First-principles data

According to HSE12, the (101̄0) surface of hexagonal CoMoP₂ (P6₃/mmc) (14.2 Å thick layer) has a WF of 5.13 eV.
At the optPBE-vdW level, monoclinic Cd₄Sn₂SeS₇ (Pm) shows a hole eff. mass (directional harmonic avg.) of 0.769 m₀.
At the DFT (PBEsol) level, a neutral At vacancy in hexagonal Tl₃OAt (P6₃/mmc) (30-atom host supercell, chemical potentials taken from the elemental phases) shows a formation energy E_f of 2.29 eV.
According to PBEsol+D3(BJ), a Bi atom occupying a Sn lattice site in tetragonal Mg₂SnSiP₄ (I4̄) (1 out of 8) (remark: doubtful: the moment doesn't fit the electron count, so bands are partly filled on this k-mesh) has a net magnetic moment of the simulation cell (spin only) of 0.745 μ_B and a maximum spin magnetic moment on a single atom of 0.124 μ_B.
At the PBEsol+SOC level, Pu2TaRh9 (P-3m1) (remark: doubtful: a missing or small moment may come from starting with too little spin, or none) shows a density of states within about 0.4 eV of the Fermi energy of 1.757 states/eV per atom and a ΔH_mix relative to PuRh₃ (Pm3̄m) and TaRh₃ (Pm3̄m) of 16.21 meV per atom.
According to HSE12, the (100) surface of Cs2NbSeCl5 (I4mm) (3.6 Å film) (remark: doubtful: it includes the strain energy of another functional's geometry) has a γ_surf of 0.10 J/m².
According to DFT (PBEsol), the (11-20) surface of In3Ga2As4Sb (R3m) (4.2 Å film) has a calculated energy gap of 1.38 eV.
According to r2SCAN+D3(BJ), an ultrathin sheet of tetragonal Bi₂O₂BrI (P4mm) (1-layer-thick film) has an energy of cleavage of 0.29 J/m².
At the HSE06 hybrid DFT level, a neutral Rh vacancy in tetragonal Mg₆RhAg (I4/mmm) (72 atoms/cell) shows a density of states within about 0.4 eV of the Fermi energy of 0.296 states/eV per atom.
At the r2SCAN meta-GGA level, tetragonal Nb₄N₅ (I4/m) shows a unit-cell edge length a of 6.878 Å and a cell length c of 4.282 Å. Experimentally, it has a = 6.853, c = 4.27 Å (powder).
At the DFT (PBEsol) level, a Na atom occupying a Sr lattice site in orthorhombic CsSrCO₃F (Amm2) (1 out of 4) (remark: doubtful: it relaxed to a cell whose proportions differ from the given one's by over 8%) shows a substitution energy E_sub of 4.88 eV.
At the DFT (PBEsol) level, Ti substituting for Yb in YbHg (Pm-3m) (1 in 16) (remark: doubtful) shows a net magnetic moment of the simulation cell (spin only) of 1.266 μ_B and a maximum spin magnetic moment on a single atom of 1.033 μ_B.